DFT results

| compound | space group | case | theory | volume per atom [A^3/atom] | measured |
|---|---|---|---|---|---|
| Cd3F2Br4 | I4/mmm | - | DFT (LDA) | 28.9 | - |
| ordered Hf0.75Zr0.25S2 | C2/m | +3% uniaxial strain parallel to [001] | rev-vdW-DF2 | 22.0 | - |
| SnAuCuAg | F-43m | - | MACE-MPA-0 (machine-learned potential) | 18.0 | - |
| β-SiC | - | - | DFT-PBE | 10.6 | volume 10.35 Å³/atom (diffraction) |
| SnCd5 | R32 | - | PET-OMat-S (machine-learned potential) | 24.2 | - |
| Pa3Sb4 | I-43d | +1% uniaxial strain parallel to [110] | DFT-PBEsol | 26.4 | - |
| MnLaSi2 | Cmcm | +1.2% biaxial strain parallel to (100) | DFT-PBE | 18.8 | unstrained MnLaSi2 (Cmcm): volume 18.86 Å³/atom (293 K, diffraction) |
| LiCu3O2 | R-3m | at 2.5 GPa | PET-OMAD-S (machine-learned potential) | 12.0 | - |
| GaMo3 | Cmmm | - | DFT-PBE | 15.6 | GaMo3 (Pm-3n): volume 15.05 Å³/atom (2 K, diffraction) |
| hexagonal Pt2Si | - | -3% biaxial strain parallel to (0001) | r2SCAN+SOC | 14.4 | unstrained Pt2Si (I4/mmm): volume 15.49 Å³/atom (diffraction) |
| MgCaSrBaGe2O8 | P3m1 | - | DFT-PBE | 14.1 | - |
| wurtzite AlN | P63mc | at 5 GPa | DFT-PBEsol | 10.2 | AlN (P63mc) at ambient pressure: volume 10.43 Å³/atom (diffraction) |
| Na2SrGeS4 | I-42m | +3% uniaxial strain along [001] | DFT-PBEsol | 24.0 | unstrained Na2SrGeS4 (R3c): volume 23.15 Å³/atom (296 K, diffraction) |
| alpha-TiO | C2/m | +1% biaxial strain parallel to (001) | DFT-PBEsol | 10.6 | unstrained TiO (C2/m): volume 10.80 Å³/atom (diffraction) |
| AgNaB2Se4 | I422 | - | PET-OMAD-S (machine-learned potential) | 18.1 | - |
| AlB2-type HfB2 | P6/mmm | - | DFT-PBEsol | 9.7 | volume 9.90 Å³/atom (diffraction) |
| Y4Se3 | R-3m | - | DFT-PBEsol | 24.9 | - |
| body-centered cubic Mo | - | - | DFT-PBEsol | 15.3 | volume 15.59 Å³/atom (diffraction) |
| RuZrSr2O6 | C2/m | - | MACE-MPA-0 (machine-learned potential) | 13.5 | - |
| ordered Sn0.75Ge0.25O2 | C2/m | +3% biaxial strain parallel to (010) | rigid-ion Morse (force field) | 11.8 | - |
| GeSb2S2Te2 | R3m | +1% biaxial strain parallel to (0001) | rev-vdW-DF2 | 27.2 | - |
| Ga4N3P | P3m1 | - | DFT-PBE | 13.8 | - |
| InAuO2 | P4mm | - | PBE+D3(BJ) | 15.0 | - |
| D022 TiAl3 | I4/mmm | - | DFT-PBEsol | 15.6 | - |
| rock salt YN | Fm-3m | - | DFT-PBEsol | 14.3 | volume 14.50 Å³/atom (diffraction) |
| ZnCd2S2Se | I-4m2 | +0.5% biaxial strain parallel to (001) | PET-OMat-S (machine-learned potential) | 25.3 | - |
| δ-WC | - | - | DFT (LDA) | 10.1 | volume 10.38 Å³/atom (diffraction) |
| Sr2ZrTiO6 | P4/mcc | +3% biaxial strain in the (001) plane | PET-OMAD-S (machine-learned potential) | 13.3 | - |
| AlGaAsSb | Pmm2 | - | PET-MAD-S 1.6 (machine-learned potential) | 25.9 | - |
| NiPt3Ge2Si2 | Pm | +1.2% biaxial strain parallel to (001) | DFT-PBE | 15.5 | - |
| CuPt-ordered GaP0.5As0.5 | - | - | PET-OMat-S (machine-learned potential) | 22.3 | - |
| Mn2CrS3 | C2/m | - | DFT-PBEsol | 13.4 | - |